Simulation summary

With r2SCAN+rVV10, we obtain for the (11$\bar{2}$0) face of CdMgSeTe (R3m) an ionization energy of 5.66 eV.
With HSE06+D3, we obtain for karrooite (magnesium dititanate) (Cmcm) a cell volume per atom of 11.0 Å3/atom. Experiment gives it a volume of 11.37 Å³/atom (diffraction).
Calculations on hexagonal Laves phase Ir$_2$Mg with r2SCAN+rVV10 yield a modulus of elasticity in shear of 66 GPa and an E of 181 GPa.
With HSE06, we obtain for Zn2Ga2O5 (R3m) (temperature: 300) a κ$_L$ along c at 300 K (HSE06, phonon BTE) of 8.54 W/(m·K).
With HSE06, we obtain for strontium orthoborate (Sr$_3$(BO$_3$)$_2$) (R$\bar{3}$c) a calculated band gap E$_g$ of 6.29 eV.
Calculations on dysprosium thallium silicide (Dy$_6$TlSi$_2$) (P$\bar{6}$2m) with r²SCAN yield a modulus of elasticity in shear of 39 GPa and an E of 98 GPa.
With HSE06+D3, we obtain for MgBeSn2P4 (I-4) a formation energy per atom of -0.31 eV per atom.
With r²SCAN, we obtain for NaSr2Au4 (P-1) a cell volume per atom of 25.2 Å3/atom.
With r2SCAN, with independent particles, we obtain for hexagonal palladium silicide a film k at 365 nm of 2.55 and a 365 nm refractive index (RI) of the film of 2.15.
With PBEsol, we obtain for the (10$\bar{1}$0) face of AlCHf$_2$ MAX phase a WF of 3.92 eV.
With r²SCAN, we obtain for the (210) surface of FeSi-type RuSi (P213) a surface energy per unit area of 2.45 J m-2.
Calculations on La2SnO (P4/nmm) with Boltzmann equation in r2SCAN (remark: without scattering by electrons; metallic, and in good metals electrons carry most of the heat; the lattice part leaves out scattering by electrons, so may be too high) yield a lattice thermal conductivity anisotropy ratio κ$_{max}$/κ$_{min}$ at 300 K (BTE, r2SCAN) of 2.46, a r2SCAN BTE phonon thermal conductivity κ$_{ph}$ in the direction of poorest heat conduction at 300 K of 3.27 W/(m·K) and an average lattice thermal conductivity at 300 K (r2SCAN) of 6.47 W/(m·K).